First-principles data

At the r²SCAN level, TaGaCaSrO$_{6}$ in #82 shows a length of lattice vector a of 5.496 Å, a c-axis lattice parameter of 7.925 Å, a density of 6.580 g/cm^3, an average nearest-neighbor distance ⟨d$_{NN}$⟩ of 2.090 Å, a shortest O nearest-neighbour distance of 1.981 Å and a maximum first-shell bond length around oxygen of 1.982 Å.
At the PBE level, Ga$_{4}$Fe$_{4}$Ca$_{3}$ in #217 shows a length of lattice vector a of 7.513 Å.
Experiment gives ZrBaO3 (Pm-3m) at ambient pressure a = 4.191 Å (diffraction). Experiment gives ZrBaO3 (cubic, Pm-3m) at ambient pressure a density of 6.26 g/cm³ (theoretical (X-ray) density). At the PBE level, cubic ZrBaO$_{3}$ in #221 (under an applied pressure of 3 GPa) shows a length of lattice vector a of 4.204 Å, a density of 6.180 g/cm^3, an average nearest-neighbor distance ⟨d$_{NN}$⟩ of 2.276 Å, a shortest O nearest-neighbour distance of 2.102 Å, a maximum first-shell bond length around oxygen of 2.102 Å and a relative volume change of -1.899 %.
Experimentally, AuScGe (P63mc) at ambient pressure has a = 4.308 Å (Guinier powder X-ray diffraction). At the r²SCAN level, AuScGe in #186 (under an applied pressure of 15 GPa) shows a length of lattice vector a of 4.212 Å, a c-axis lattice parameter of 6.553 Å, a density of 10.37 g/cm^3, an average nearest-neighbor distance ⟨d$_{NN}$⟩ of 2.596 Å, a shortest Au nearest-neighbour distance of 2.508 Å and a maximum first-shell bond length around gold of 2.770 Å.
According to r²SCAN+D3(BJ), In$_{2}$SSe$_{2}$ in #164 (+1% (0001) biaxial strain) has a length of lattice vector a of 3.944 Å, a c-axis lattice parameter of 9.335 Å, a density of 5.542 g/cm^3, an average nearest-neighbor distance ⟨d$_{NN}$⟩ of 2.682 Å, a shortest In nearest-neighbour distance of 2.635 Å and a maximum first-shell bond length around indium of 2.873 Å.
At the r²SCAN level, Al$_{4}$CuRh in #65 (under an applied pressure of 5 GPa) shows a length of lattice vector a of 5.410 Å, a lattice parameter b of 8.352 Å, a c-axis lattice parameter of 4.182 Å, a density of 4.822 g/cm^3, an average nearest-neighbor distance ⟨d$_{NN}$⟩ of 2.486 Å and a shortest Al nearest-neighbour distance of 2.485 Å.
According to PBEsol, Si$_{2}$GeO$_{6}$ in #21 (-3% (100) biaxial strain) has a length of lattice vector a of 5.329 Å, a lattice parameter b of 8.811 Å, a c-axis lattice parameter of 5.524 Å, a density of 2.878 g/cm^3, an average nearest-neighbor distance ⟨d$_{NN}$⟩ of 1.633 Å and a strain perpendicular to the (100) plane of 3.035 %.
According to PBEsol, InAgNi$_{2}$ in #187 (+1.5% (0001) biaxial strain) has a length of lattice vector a of 5.079 Å, a c-axis lattice parameter of 8.651 Å, a density of 8.767 g/cm^3, an average nearest-neighbor distance ⟨d$_{NN}$⟩ of 2.574 Å, a shortest In nearest-neighbour distance of 2.594 Å and a maximum first-shell bond length around indium of 3.286 Å.